Simulation summary

compound, symmetry, system, method, remark, result, expt.
Al2B, P-3m1, -, MS0, -, "near-Fermi-level density of states (DOS, window half-width ≈ 0.2 eV) 0.257 states/eV per atom", -
triclinic MgGaAlSeS2Te, No. 1, (001) in-plane biaxial strain of -0.8%, HSE06, -, calculated Eg 2.95 eV, -
ZrMnZn4, F-43m, -, PBEsol, without LO-TO splitting, highest Γ-point phonon frequency 343 cm⁻¹, -
rhombohedral RbNbO3, No. 160, -, PBEsol, -, static dielectric constant ε0 26.5, "RbNbO3 (Amm2): static permittivity 76 (powder, 200 K, dielectric measurement)"